First-principles data

r2SCAN meta-GGA gives BaSnNbN3 (barium tin niobium nitride) [Cc, monoclinic] a volume of 22 Å³/atom.
r2SCAN meta-GGA gives YHfSi (yttrium hafnium silicide) [P4/nmm, tetragonal] a volume of 22 Å³/atom.
r2SCAN meta-GGA predicts that SnSi6 (tin silicide) [P-3m1, trigonal] has a volume of 21 Å³/atom.
r2SCAN meta-GGA gives Ca3RuO5 (calcium ruthenium oxide) [P2_12_12_1, orthorhombic] a volume of 14 Å³/atom.
r2SCAN+U gives LiNiMnO4 (lithium nickel manganese oxide) [Imma, orthorhombic] a volume of 10 Å³/atom.
r2SCAN+rVV10 predicts that Zn3SnO5 (zinc tin oxide) [P6_3/mmc, hexagonal] has a volume of 13 Å³/atom.
r2SCAN+rVV10 predicts that CuNiFeS4 [Imma] has a volume of 15 Å³/atom.
r2SCAN meta-GGA predicts that V3MnNi8 intermetallic [Fmmm, orthorhombic] has a volume of 11 Å³/atom.
r2SCAN+U predicts that FeF3 [P2221] has a volume of 11 Å³/atom. Experiment gives FeF3 (R-3c) a volume of 12.98 Å³/atom (diffraction).
r2SCAN+rVV10 gives ScIrSbTe5 [R3m, rhombohedral] a volume of 28 Å³/atom.
r2SCAN+rVV10 gives Bi2WTe5 (bismuth tungsten telluride) [P-1, triclinic] a volume of 32 Å³/atom.
r2SCAN meta-GGA gives TiCo3B2 [P6/mmm] a volume of 10 Å³/atom.
r2SCAN meta-GGA gives KBe2TaO5 (potassium beryllium tantalum oxide) [R3m, rhombohedral] a volume of 10 Å³/atom.
r2SCAN meta-GGA gives TaFe3Ru4 intermetallic [P-6m2, hexagonal] a volume of 14 Å³/atom.
r2SCAN meta-GGA predicts that Zn2InO4 (zinc indium oxide) [P-1, triclinic] has a volume of 13 Å³/atom.
r2SCAN meta-GGA predicts that Rh(BF4)F2 [P-1, triclinic] has a volume of 12 Å³/atom.